First-principles data

Compound & Symmetry & System & Method & Remark & Result & expt. \\
\hline
WTi2ZrN4 & P2/m & - & PW91 & - & DOS near E_F (about ±0.2 eV) 0.423 states/eV per atom & - \\
cuprite Cu₂O & - & biaxial ε_∥ = +4.5%, (001) plane & rigid-ion Morse (force field) & - & total energy per atom referenced to zero strain -4.261 meV per atom; direction-averaged in-plane stress σ_ip (positive for tension) -1.164 GPa & - \\
cubic Ag₂O & - & - & hybrid DFT (HSE06) & - & calculated minimum direct band gap 1.232 eV & band gap 1.46 eV \\
Rb₂NaBiCl₆ & #123 & - & PET-MAD-S 1.6 (machine-learned potential) & - & cell volume per atom 32.1 A^3/atom & - \\
MnFePdPt & #25 & - & DFT (r2SCAN) & not the ground state & net magnetic moment μ 1.98 μB/atom & - \\
TaPt₃SSe₇ & #156 & - & PET-OMat-S (machine-learned potential) & doubtful: it includes the strain energy of another functional's geometry & formation energy from the elements -0.49 eV per atom & - \\
TiGaSb & Fdd2 & - & MACE-MPA-0 (machine-learned potential) & without LO-TO splitting & highest-frequency Γ mode without LO–TO splitting 195 cm-1 & - \\
güggenite (MgCu₂O₃) & - & (001) in-plane biaxial strain of +3%, no out-of-plane cell relaxation & DFT-PBEsol & - & average nearest-neighbor distance ⟨d_NN⟩ 1.932 Å; shortest O–neighbor distance in the first coordination shell 1.885 Å; distance from oxygen to the furthest atom in its first coordination sphere 2.159 Å & - \\
omega-phase Ti & - & - & DFT-PBE & - & cell volume per atom 17.2 A^3/atom & Ti (P63/mmc): volume 17.66 Å³/atom (diffraction) \\
InTaSe4 & P-6m2 & - & r²SCAN+D3(BJ) & - & lattice parameter along the a axis 3.544 Å; c lattice constant 13.08 Å; calculated density 7.140 g/cm³; average nearest-neighbor distance ⟨d_NN⟩ 2.671 Å; shortest Se–neighbor distance in the first coordination shell 2.620 Å; distance from selenium to the furthest atom in its first coordination sphere 2.722 Å & - \\
Be2Cu & Fd-3m & - & DFT (LDA) & - & DOS near E_F (about ±0.2 eV) 0.154 states/eV per atom & - \\
Fe₈PtNi₃ & #164 & - & MACE-MPA-0 (machine-learned potential) & - & formation energy from the elements 0.06 eV per atom & - \\
TiSi₃O₈ & #12 & with the lattice vectors of GeSi₃O₈ & GLLB-SC & - & harmonic mean of the directional hole effective masses 1.392 mₑ & - \\
ZrNbSi2 & Pmmm & at 10 GPa & DFT-PBE & - & wavenumber of the lowest-lying optical phonon at the Brillouin zone centre (negative if imaginary) 67.35 cm-1 & - \\
Ga₃P₂As & #44 & - & DFT-PBE & - & lattice parameter along the a axis 3.948 Å; cell length b 11.85 Å; c lattice constant 5.586 Å; calculated density 4.398 g/cm³; average nearest-neighbor distance ⟨d_NN⟩ 2.399 Å & - \\
PbSb2O6-type SrSb2O6 & P-31m & -1.5% biaxial strain in the (0001) plane & PBE+D3(BJ) & - & total energy per atom referenced to zero strain 5.395 meV per atom; direction-averaged in-plane stress σ_ip (positive for tension) -3.927 GPa & - \\
Zn₂STe & #156 & - & DFT (LDA) & - & cell volume per atom 22.9 A^3/atom & - \\
ScGaO₃ & #155 & - & DFT-PBE & doubtful & harmonic mean of the directional hole effective masses 1.394 mₑ & - \\
Ba₂ZrSnO₆ & #225 & - & DFT (r2SCAN) & - & lattice parameter along the a axis 8.331 Å; calculated density 6.668 g/cm³; average nearest-neighbor distance ⟨d_NN⟩ 2.248 Å; shortest Ba–neighbor distance in the first coordination shell 2.946 Å; distance from barium to the furthest atom in its first coordination sphere 2.946 Å & - \\
Sb₂S₃ & - & nanosheet & PBE+D3(BJ) & - & conduction-band effective mass 0.20 mₑ & - \\
AlOCl & - & nanosheet, with the lattice vectors of VOCl & DFT-PBEsol & - & calculated band gap 5.30 eV & - \\
TaW₂Mo₃ & #6 & uniaxial strain ∥ [100]: -1.5% & EAM (force field) & - & cell volume per atom 16.0 A^3/atom & - \\
Mn9B2Ge4 & I-42m & - & DFT-PBE & - & maximum atom-resolved spin moment 2.470 μ_B & - \\
CoVS2Br2 & - & sheet & revPBE & - & maximum atom-resolved spin moment 1.942 μ_B & - \\